DFT results

Task: estimate the DFT (r2SCAN) result for Al2Be3PbO7 in No. 186.
Answer: mean atomic volume 9 Å3/atom

Q: What does r2SCAN+U give for VNi4Mg13O18 in No. 5?
A: The compression modulus is 177 GPa.

Q: What does DFT (r2SCAN) give for Ga3TlN4(102) surface in No. 121?
A: The specific surface energy is 1.6 J/m2.

Q: What does r2SCAN+rVV10 give for CuCsSiTe2S in No. 20?
A: The mean atomic volume is 31 Å3/atom.

Q: What does DFT (r2SCAN) give for AlInAg2O4 in No. 164?
A: The G is 39 GPa and the E is 107 GPa.

Task: estimate the r2SCAN+rVV10 result for PaOI3(001) surface in No. 12.
Answer: ionisation energy 6.5 eV

Task: estimate the DFT (r2SCAN) result for BiCuCl4 in P4122.
Answer: formation enthalpy -0.9 eV/atom

Q: What does DFT (r2SCAN) give for the (110) surface of ZrPd6Zn in P4/mmm?
A: The specific surface energy is 1.8 J/m2.

Q: What does an estimate of Ce³⁺'s light (r2SCAN+U ΔSCF and a learned potential's force constants) give for Ca2Si5N8 in No. 4?
A: The Ce(III) luminescence Stokes shift (est.) is 0.23 eV and the estimated FWHM of each of the two Ce³⁺ emission bands at 300 K is 198 meV.

Q: What does r2SCAN+rVV10 give for In4Mg2SeS7 in No. 8?
A: The net spin moment is 0.0 μB/atom.

Q: What does hybrid DFT (HSE06) give for Ga3Mg2Ag2NaS8 in No. 81?
A: The theoretical band-gap energy is 3.0 eV.

Task: estimate the DFT (r2SCAN) result for Ti2Ta3Au2 in I4/mmm.
Answer: mean atomic volume 17 Å3/atom

Q: What does DFT (r2SCAN) give for Mo3TiC4 in No. 6?
A: The net spin moment is 0.0 μB/atom.

Q: What does r2SCANh give for Sn7GaZn8Cu15PbS32 in No. 1?
A: The theoretical band-gap energy is 1.1 eV.

Q: What does DFT (r2SCAN) give for Nb2AlLi7O10 in No. 1?
A: The theoretical band-gap energy is 3.9 eV.

Q: What does hybrid DFT (HSE06) give for AlGaLuGdO6 in No. 2 (remark: the magnetic order is undecided)?
A: The maximum on-site magnetic moment is 6.87 μ_B, the Js is 0.00 T and the energy gain of the FM state over the most stable alternative spin configuration is -1 meV per magnetic atom.

Q: What does DFT (r2SCAN) give for Re2ZnO8(01-12) surface in No. 164 (remark: perhaps lowered by a distortion)?
A: The specific surface energy is 0.2 J/m2.

Task: estimate the DFT (r2SCAN) result for Sn5Os8Nb3Sr2K in No. 123.
Answer: net spin moment 0.0 μB/atom

Task: estimate the rev-vdW-DF2 result for Cu3Ga7Al4N4H12Te2Se16 in No. 5.
Answer: ρ 4.38 g cm⁻³ and energy above the convex hull of competing phases 13 meV/atom

Q: What does r2SCAN+rVV10 give for Mg2Sc3S5 in I4/mmm?
A: The ρ is 3.26 g cm⁻³, the energy above the convex hull of competing phases is 23 meV/atom, the cohesion energy is 5.12 eV/atom and the N(EF) is 0.31 per eV per atom.

Q: What does r2SCAN+rVV10 give for K3SnPo3 in P21/c?
A: The mean atomic volume is 42 Å3/atom.

Q: What does r2SCAN+rVV10 give for HfMgAc2Te6(10-1) surface in No. 14?
A: The specific surface energy is 0.6 J/m2.

Task: estimate the HSE06+D3 result for Bi2Te3 in No. 166.
Answer: mean atomic volume 32 Å3/atom
Experimentally, it has a volume of 33.87 Å³/atom (diffraction).

Q: What does DFT (r2SCAN) give for Ni4KGe3 in No. 123?
A: The formation enthalpy is -0.1 eV/atom.